Simulation summary

Q: What does LDA give for Heusler SnCo2Ti [Fm-3m]?
A: The volume is 13.1 Å³/atom.
Experimentally, SnCo2Ti (Fm-3m) has a volume of 14.02 Å³/atom (diffraction).

Q: What does rigid-ion Morse (force field) give for Zr2SnSiO8 [I-4m2] (-1% biaxial strain in the (001) plane)?
A: The energy relative to the unstrained cell is 3.587 meV/atom and the mean in-plane stress, positive in tension is -4.790 GPa.

Task: estimate the MACE-MPA-0 (machine-learned potential) result for AuLiGa2 [Fm-3m].
Answer: formation energy -0.32 eV/atom

Q: What does PET-OMAD-S (machine-learned potential) give for HfN [P6_3/mmc] (pressurized to 5 GPa)?
A: The volume is 11.1 Å³/atom.
Measurements on HfN (Fm-3m) at ambient pressure find a volume of 11.53 Å³/atom (diffraction).

Q: What does PBE+D3(BJ) give for Bi3Sb3Te4Se2 [P3m1]?
A: The volume is 30.7 Å³/atom.

Q: What does PBE give for Li2TiWO6 [R3]?
A: The volume is 10.3 Å³/atom.

Q: What does PBE give for MgO (-3% axial strain in the [111] direction)?
A: The calculated band gap is 4.49 eV.
Measurements on unstrained MgO (Fm-3m) find a band gap of 7.8 eV.

Task: estimate the MEAM (force field) result for α-Ti [P6_3/mmc] ([11-20] axis strained by +4.5%, remaining dimensions unchanged).
Answer: energy relative to the unstrained cell 16.98 meV/atom and uniaxial stress, positive in tension 6.564 GPa

Q: What does PBE+D3(BJ) give for Pt2SSe3 [P-3m1] (P-3m1 atomic arrangement with 12% mixed pairs)?
A: The formation energy is -0.39 eV/atom.

Q: What does MACE-MPA-0 (machine-learned potential) give for Zn3MgO4 [P3m1] (+0.5% isotropic strain within the (11-20) plane)?
A: The energy relative to the unstrained cell is 0.342 meV/atom and the mean in-plane stress, positive in tension is 0.893 GPa.

Q: What does rSCAN give for PbCdSSe [Cm]?
A: The hole mass (harmonic mean over directions) is 0.724 m_e.

Q: What does LDA give for KCl?
A: The calculated smallest direct gap is 5.270 eV.
In the lab, it shows a band gap of 8.5 eV (NaCl structure, approximate value).